Computed values

HSEsol gives an ultrathin sheet of monoclinic ordered WS1.5Se0.5 [P21/m] (layer count 1) (remark: doubtful) an ionization potential of 5.77 eV.
HSEsol gives 4H-germanium (0001) (20.0 Å slab, dangling bonds saturated with H) an ionization potential of 4.70 eV.
PBE+D3(BJ) predicts that a sheet of Sb2STe2 [R3m] (1 layer) (remark: doubtful) has an ionization potential of 5.72 eV.
PBEsol+D3 predicts that a (010)-oriented surface of sinoite (disilicon dinitride oxide) (11.1 Å slab) has an ionization potential of 6.66 eV.
hybrid DFT (HSE06) gives an ultrathin sheet of monoclinic lithium bismuth chloride (LiBiCl4) [C2/m] (layer count 1) an ionization potential of 8.17 eV.
PBE+D3(BJ) gives trigonal ordered Ga0.5Al0.5P (11-20) [P3m1] (5.8 Å slab) an ionization potential of 5.64 eV.
SCAN gives an ultrathin sheet of ordered MoSe0.5S1.5 an ionization potential of 5.98 eV.
DFT (PBEsol) predicts that trigonal ordered Sn0.5Ge0.25Si0.25 (11-20) [P3m1] (8.4 Å slab, dangling bonds saturated with H) has an ionization potential of 4.57 eV.
HSE06@PBE predicts that an ultrathin sheet of rhombohedral BiSbSe2Te [R3m] (layer count 3) has an ionization potential of 5.60 eV.
rev-vdW-DF2 gives an ultrathin sheet of rhombohedral tungsten disulphide (layer count 2) (remark: doubtful) an ionization potential of 5.52 eV. In the lab, WS2 (R3m) shows an ionisation energy of 5.74 eV (film, 1 layer).
HSE06@PBE gives an ultrathin sheet of monoclinic ordered In0.25Ga0.75Se [P21/m] (layer count 1) (remark: doubtful) an ionization potential of 6.21 eV.
LAK predicts that rhombohedral PbCdSeTe (11-20) [R3m] (8.7 Å slab) has an ionization potential of 5.34 eV.
DFT (LDA) gives the (100) surface of orthorhombic ZnGeN2 [Pna21] (8.2 Å film) an ionization potential of 5.66 eV.
PBE0@PBE predicts that a (010)-oriented surface of monoclinic indium gallium aluminum arsenide (InGa2Al2As5) [Cm] (6.2 Å slab) has an ionization potential of 5.90 eV.
DFT (PBEsol) predicts that monoclinic gallium sesquisulfide (010) [Cc] (12.8 Å slab) has an ionization potential of 5.93 eV.
DFT (PBE) predicts that an ultrathin sheet of monoclinic Ga4Te2SeS [Pm] (layer count 1) (remark: doubtful) has an ionization potential of 5.54 eV.
r²SCAN+rVV10 predicts that an ultrathin sheet of rhombohedral Sb2Te3 (antimony tritelluride) [R-3m] (layer count 1) has an ionization potential of 5.03 eV.
PBEsol0 predicts that the (010) surface of YSc2In2N5 [Imm2] (9.2 Å film) has an ionization potential of 4.81 eV.
DFT (r2SCAN) gives zinc blende gallium(III) arsenide (110) [F-43m] (22.0 Å slab) an ionization potential of 5.14 eV. In the lab, the (110) surface of GaAs (F-43m) shows an ionisation energy of 5.47 eV ((110) face, 300 K, photoelectric threshold).
HSE06@PBE gives an ultrathin sheet of monoclinic ordered Mg0.5Zn0.5I2 [P2/m] (layer count 1) an ionization potential of 6.76 eV.
HSE06@PBE gives an ultrathin sheet of monoclinic Sn3S2Se4 [C2/m] (layer count 2) an ionization potential of 6.69 eV.
DFT (PBEsol) predicts that rhombohedral InAlAsSb (11-20) [R3m] (8.6 Å slab) has an ionization potential of 4.95 eV.
hybrid DFT (HSE06) gives an ultrathin sheet of Li4OI2 an ionization potential of 6.66 eV.
PBE0@PBE gives an ultrathin sheet of Bi3SbTe6 an ionization potential of 5.91 eV.
r²SCAN+D3(BJ) predicts that a (100)-oriented surface of monoclinic sodium scandium zinc nitride (NaScZn4N4) [P2/m] (17.3 Å slab) has an ionization potential of 3.75 eV.
hybrid DFT (HSE06) predicts that a sheet of Sb2Se2Te [R-3m] (1 layer) has an ionization potential of 5.75 eV.
HSE06@PBE predicts that an ultrathin sheet of δ-gallium(II) selenide [P63mc] (layer count 3) has an ionization potential of 5.70 eV. Experimentally, GaSe (P-6m2) has an ionisation energy of 5.4 eV (ultraviolet photoemission in ultrahigh vacuum).
r²SCAN+rVV10 gives a sheet of GaTe [R3m] (3 layers) (remark: doubtful) an ionization potential of 4.93 eV. Experimentally, GaTe (C2/m) has an ionisation energy of 4.95 eV.
SCAN predicts that a sheet of Bi2Se2Te has an ionization potential of 6.18 eV.
DFT (PBE) predicts that tetragonal Ga2AlAs2Sb (100) [I-4m2] (6.3 Å slab) has an ionization potential of 4.80 eV.
PBEsol+D3(BJ) gives 2H-zinc(II) sulfide (10-10) (6.7 Å slab) an ionization potential of 6.04 eV. When ZnS (phase not stated) is measured, the ionisation energy is 7.5 eV.
HSE06@PBE gives the (100) surface of β-Ga2O3 [C2/m] (6.0 Å film) an ionization potential of 8.39 eV.